Simulation summary

Within vdW-DF3-opt1, double perovskite Sr2AlNbO6 is found to have a volume of 11.8 Å³ per atom.

calcium magnesium germanide (CaMgGe) (Pnma, #62) was studied in LDA, where its volume equals 21.9 Å³ per atom.

Within PBEsol, Al5P2AsSb2 (R3m, #160) (-3% biaxial strain in the (0001) plane) is found to have a volume of 23.2 Å³ per atom.

Hf2Mn3Fe intermetallic (R-3m, #166) (+2% uniaxial strain along [0001]) was studied in r2SCAN (remark: doubtful), where its volume equals 14.5 Å³ per atom.

Ge3Pb3C2 (Pmm2, #25) was studied in PET-OMat-S (machine-learned potential), where its volume equals 22.0 Å³ per atom.

Within HSE06, TaW4 (I4/m) is found to have a volume of 16.2 Å³ per atom.

indium aluminum phosphide (InAlP2) (P-4m2, #115) (+0.5% biaxial strain in the (110) plane) was studied in LDA, where its volume equals 22.3 Å³ per atom.

Within r2SCANh+SOC, magnesium chromium oxide (MgCrO4) (P21/c, #14) is found to have a volume of 23.8 Å³ per atom. When MgCrO4 (Cmcm) is measured, the volume is 11.78 Å³/atom (diffraction).